{"formula": "WCr3P6Sb2", "sg": "Cm", "xc": "GGA-PBEsol", "energy of formation [eV per atom]": -0.27}
{"formula": "Pt3Rh2Al", "sg": "No. 65", "xc": "r²SCAN", "energy of formation [eV per atom]": -0.41}
{"formula": "spinel CdCr2Se4", "sg": "Fd-3m", "xc": "MACE-MPA-0 (machine-learned potential)", "energy of formation [eV per atom]": -0.57}
{"formula": "Sr2HgPBi", "sg": "P21/m", "xc": "LDA", "energy of formation [eV per atom]": -0.89}
{"formula": "BaYLiSe3", "sg": "No. 11", "xc": "MACE-MPA-0 (machine-learned potential)", "energy of formation [eV per atom]": -1.83}
{"formula": "RbCO", "sg": "No. 139", "xc": "GGA-PBEsol", "energy of formation [eV per atom]": -0.86}
{"formula": "Ga2Al2NSb3", "sg": "No. 5", "xc": "GGA-PBEsol", "energy of formation [eV per atom]": -0.18}
{"formula": "Mg2La3YO8", "sg": "Amm2", "xc": "GGA-PBEsol", "energy of formation [eV per atom]": -3.25}
{"formula": "TiIrCoCu", "sg": "No. 216", "xc": "GGA-PBEsol", "energy of formation [eV per atom]": -0.28}
{"formula": "Y2CF2", "sg": "No. 164", "xc": "RPA@r2SCAN", "remark": "doubtful: it includes the strain energy of another functional's geometry", "energy of formation [eV per atom]": -2.67}
{"formula": "Cu5NiSn2", "sg": "R3m", "xc": "PET-OMat-S (machine-learned potential)", "energy of formation [eV per atom]": 0.00}
{"formula": "Cu2HPS4", "sg": "No. 1", "xc": "GGA-PBEsol", "energy of formation [eV per atom]": -0.27}
{"formula": "Hf2InO", "sg": "No. 194", "xc": "LDA", "remark": "doubtful: it includes the strain energy of another functional's geometry", "energy of formation [eV per atom]": -1.48}
{"formula": "Nb6AlSn", "sg": "Pm-3", "xc": "r²SCAN", "energy of formation [eV per atom]": -0.22}
{"formula": "SrAuGa6", "sg": "P4/mmm", "xc": "r²SCAN", "energy of formation [eV per atom]": -0.39}
{"formula": "Ta2MoO8", "sg": "No. 35", "xc": "SCAN", "energy of formation [eV per atom]": -2.72}
{"formula": "B3Al4As6Bi", "sg": "No. 44", "xc": "r²SCAN", "energy of formation [eV per atom]": -0.08}
{"formula": "ScTi2Cr3", "sg": "No. 123", "xc": "GGA-PBEsol", "remark": "not the ground state", "energy of formation [eV per atom]": 0.22}
{"formula": "ScInGe", "sg": "No. 63", "xc": "HSE", "energy of formation [eV per atom]": -0.45}
{"formula": "Fe2Ni12InGa", "sg": "No. 139", "xc": "PET-OMat-S (machine-learned potential)", "energy of formation [eV per atom]": -0.12}
{"formula": "Ba3Nb2HfO9", "sg": "No. 164", "xc": "HSE", "remark": "doubtful: it includes the strain energy of another functional's geometry", "energy of formation [eV per atom]": -3.14}
{"formula": "SrIn2As2", "sg": "No. 166", "xc": "r²SCAN", "energy of formation [eV per atom]": -0.81}
{"formula": "SrPbOSe2", "sg": "No. 62", "xc": "r2SCAN+rVV10", "energy of formation [eV per atom]": -1.35}
{"formula": "cubic titanium(IV) sulfide", "xc": "LDA", "energy of formation [eV per atom]": -1.58, "measured": "TiS2 (P-3m1): formation enthalpy = -426.9 kJ/mol (powder, combustion calorimetry)"}